Calculated properties

formula  space group  case  theory  remark  result  experimental value
Ba2ZrSnO6  Fm-3m  -  mBJ  -  electron effective mass 0.44 electron masses  -
ordered PbZr0.5Ti0.5O3  Pmm2  -1.5% biaxial strain in the (100) plane  SevenNet-0 (machine-learned potential)  -  energy relative to the unstrained cell 3.420 meV/atom; mean in-plane stress, positive in tension -2.768 GPa  -
Re2Pb  I4/mmm  -  PBEsol  -  volume 18 Å³ per atom  -
IrNiGe2  Pmn2_1  +2% biaxial strain in the (001) plane  PBEsol  -  lattice constant a 3.654 Å; lattice constant b 5.438 Å; lattice constant c 5.897 Å; density 11.23 g/cm³; mean distance to the nearest neighbour 2.413 Å; shortest distance from Ge to its first shell of neighbours 2.411 Å  -
Mo2Ir2NiSi4  P3m1  -  PBE  -  volume 16 Å³ per atom  -
ordered Hf0.75Zr0.25N  R-3m  +2% biaxial strain in the (10-10) plane  PBE  -  lattice constant a 3.196 Å; lattice constant c 32.24 Å; density 11.73 g/cm³; mean distance to the nearest neighbour 2.263 Å; shortest distance from Hf to its first shell of neighbours 2.239 Å; longest distance from Hf to its first shell of neighbours 2.304 Å  -
Ba3C  P6_3/mcm  -0.5% biaxial strain in the (0001) plane  PBE  -  volume 48 Å³ per atom  -
Pt3IrSi4  Pm  +1.5% biaxial strain in the (001) plane  PBE  -  lattice constant a 5.636 Å; lattice constant b 3.664 Å; lattice constant c 5.944 Å; density 12.04 g/cm³; mean distance to the nearest neighbour 2.430 Å; shortest distance from Pt to its first shell of neighbours 2.419 Å  -
ordered Hf0.25Zr0.75O2  Pmm2  -1% biaxial strain in the (100) plane  PBEsol  -  energy relative to the unstrained cell 2.418 meV/atom; mean in-plane stress, positive in tension -3.205 GPa  -
CsRbMgSe2  P-4m2  -  PBEsol  -  bulk modulus 24 GPa  -
LaRh2B2C  I4/mmm  -  PBEsol  -  density of states within about 0.2 eV of the Fermi level 0.386 states/eV per atom  -
alpha-manganese monotelluride  -  -0.5% uniaxial strain along [1-100]  MACE-MPA-0 (machine-learned potential)  -  volume 24 Å³ per atom  unstrained MnTe (P63/mmc): volume 25.70 Å³/atom (300 K, diffraction)
ordered Sn0.2Si0.8C  I-4m2  -  PBE  -  lattice constant a 3.187 Å; lattice constant c 22.70 Å; density 4.193 g/cm³; mean distance to the nearest neighbour 1.934 Å  -
Hf3Si3N8  P-6  -  BLYP  -  hole mass (harmonic mean over directions) 3.174 m_e  -
In2AsP  P-4m2  -2% uniaxial strain along [001]  PET-OMAD-S (machine-learned potential)  -  volume 27 Å³ per atom  -
Ti4Rh5Ni  P4/mmm  -  MACE-MPA-0 (machine-learned potential)  without LO-TO splitting  highest zone-center phonon 265 cm⁻¹  -
SnScAlO4  R3m  at 4 GPa  PBEsol  -  calculated band gap 0.0 eV  -
PtPdSe4  P2_1/c  +2% uniaxial strain along [010]  rev-vdW-DF2  -  volume 23 Å³ per atom  -
NbW2Mo  C2/m  C2/m order with 67% unlike pairs  PET-OMAD-S (machine-learned potential)  -  formation energy 0.0 eV per atom  -
LaLuAl2O6  I-42m  -  r2SCAN  -  formation energy -3.6 eV per atom  -
phenacite-type trigermanium tetranitride  -  -1% biaxial strain in the (0001) plane  PBE  -  volume 13 Å³ per atom  -
α-germanium(II) telluride  R3m  +1.5% biaxial strain in the (0001) plane, other dimensions held  revPBE  -  electron effective mass 0.28 electron masses  -
ordered Mg0.5Zn0.5O  P3m1  -2.25% uniaxial strain along [11-20]  PBE  -  hole mass (harmonic mean over directions) 0.876 m_e; energy relative to the unstrained cell 2.550 meV/atom; uniaxial stress, positive in tension -2.884 GPa  -
ZnPbO2  P4mm  -  vdW-DF-cx  doubtful: it relaxed to a cell whose proportions differ from the given one's by over 8%  volume 15 Å³ per atom  -
Rb4PdPtC4  C2/m  +4.5% shear strain between [010] and [100]  HSE06@PBE  -  calculated smallest direct gap 2.170 eV  -
ordered Nb0.5Ta0.5Si  Pmm2  -1% uniaxial strain along [001]  PBEsol  -  volume 16 Å³ per atom  -
FeNiSi2  P2_1  +3% uniaxial strain along [100]  PBE  -  longest distance from Si to its first shell of neighbours 2.848 Å; mean transverse strain -0.816 %  -
CaCdOTe  Cmcm  -  rev-vdW-DF2  -  volume 23 Å³ per atom  -
Zr3N2O3  Cmc2_1  -  AM05  -  electron effective mass 1.17 electron masses  -
ordered W0.5Mo0.5Se1.5Te0.5  -  nanosheet  PBE  doubtful  electron affinity 3.9 eV  -
tetragonal germanium disulphide  I-42d  -  LDA  -  volume 22 Å³ per atom  volume 22.88 Å³/atom (diffraction)
Ti4GeC3  P-43m  -  WC  doubtful: it includes the strain energy of another functional's geometry  formation energy 0.0 eV per atom  -